According to PET-OMat-S (machine-learned potential), AlV$_{2}$ in P4$_{2}$/mnm has a mean atomic volume of 14.0 Å^3/atom.
At the SevenNet-l3i5 (machine-learned potential) level, PbTaSe$_{2}$ in P$\bar{6}$m2 (uniaxial strain ∥ [11$\bar{2}$0]: -1%) shows a mean atomic volume of 24.7 Å^3/atom. Experiment gives unstrained PbTaSe2 (P-6m2) a volume of 23.96 Å³/atom (diffraction).
According to PET-OMAD-S (machine-learned potential), Nb$_{2}$TaHfN$_{4}$ in P2/m has a G$_{H}$ of 156.2 GPa, a Young's modulus E in the Hill approximation of 400.2 GPa, a polycrystalline Poisson's ratio ν (Hill average) of 0.281, an aggregate compressional wave velocity V$_{P}$ of 6.627 km s⁻¹, an aggregate shear-wave velocity V$_{S}$ of 3.657 km s⁻¹ and a Debye temperature from elastic constants of 550.9 K.
At the AM05 level, ZnCaSi$_{2}$O$_{6}$ clinopyroxene (applied [100]–[010] shear of +1.5%) shows a calculated direct gap E$_{g}$,dir of 4.397 eV.
At the SCAN level, Zr$_{2}$CS MAX phase shows an average DOS within approximately ±0.2 eV of the Fermi level of 0.194 states/eV per atom.
At the CHGNet 0.3.0 (machine-learned potential) level, Cr$_{2}$Te$_{3}$ in P$\bar{3}$1c ((0001) plane strained biaxially by +3%) shows an E$_{strained}$ − E$_{unstrained}$ of 4.223 meV atom⁻¹ and a ⟨σ$_{∥}$⟩ (tension positive) of 0.928 GPa.
At the LDA level, SnO2 in P3221 (remark: doubtful: it includes the strain energy of another functional's geometry) shows a formation enthalpy of -1.49 eV per atom. Experimentally, SnO2 (rutile, P42/mnm) has a formation enthalpy of -138.8 kcal/mol, or -2.006 eV/atom.
At the PBE level, TiS in Fm$\bar{3}$m shows an average DOS within approximately ±0.2 eV of the Fermi level of 1.043 states/eV per atom, a Fermi velocity averaged over the Fermi surface of 5.262 10⁵ m/s and a relative total energy (R$\bar{3}$m phase taken as zero) of 135.5 meV atom⁻¹.
At the r2SCAN level, novgorodovaite (CaCH$_{2}$O$_{3}$Cl) shows a shortest C–neighbor distance in the first coordination shell of 1.261 Å and a longest C–X distance (X = first-shell neighbor) of 1.261 Å.
At the PBEsol level, Ni$_{5}$Pd$_{4}$Fe$_{2}$Mn in P4mm ((110) plane strained biaxially by -2.4%) shows an out-of-plane strain normal to (110) of 2.241 %.
At the HSE06@PBE level, In2SeS in P-6m2 (+0.8% biaxial strain in the (0001) plane) shows a calculated band gap of 1.05 eV.
According to HSE06@PBE, a sheet of Sb2SSeTe (remark: doubtful) has an electron affinity χ of 4.80 eV.
According to PBE, Al$_{2}$GaInN$_{4}$ in P3m1 ((0001) plane strained biaxially by +2%) has a mean atomic volume of 12.6 Å^3/atom.
At the PBE level, Sn$_{3}$GeSi$_{2}$N$_{8}$ in Pm ((001) plane strained biaxially by -1%) shows a mean atomic volume of 13.8 Å^3/atom.
According to r2SCAN, InSb in Cmcm has an average DOS within approximately ±0.4 eV of the Fermi level of 0.377 states/eV per atom and a relative total energy (P4/mmm phase taken as zero) of -211.5 meV atom⁻¹.
According to LAK, Sr2ZrSnO6 in P4/mbm (remark: doubtful: it includes the strain energy of another functional's geometry) has a formation enthalpy of -3.12 eV per atom.
According to GFN1-xTB (tight binding), a 2D sheet of WSSe has a directional harmonic mean hole mass ⟨1/m$_{h}$*⟩⁻¹ of 0.729 m_0.
According to PBE, WVO$_{5}$ in I4mm has a mean atomic volume of 16.8 Å^3/atom.
According to MACE-MPA-0 (machine-learned potential), HfZrNb2N4 in Pmm2 (remark: without LO-TO splitting) has a top zone-centre optical mode of 637 cm⁻¹.
According to PBEsol, NaScZn4P4 in P2/m (remark: without LO-TO splitting) has a top zone-centre optical mode of 337 cm⁻¹.
At the HSE06 level, HgPbSTe in P3m1 shows a calculated band gap of 0.56 eV.
According to LAK, MnPtNi2 in Cmmm (remark: not the ground state; doubtful: it includes the strain energy of another functional's geometry) has a formation enthalpy of -0.25 eV per atom.
At the PBEsol level, ZrHf$_{3}$N$_{2}$ in Amm2 (pressure: 15 GPa) shows a mean atomic volume of 14.3 Å^3/atom.
According to PBEsol, AgNCO in R3m has a mean atomic volume of 14.6 Å^3/atom.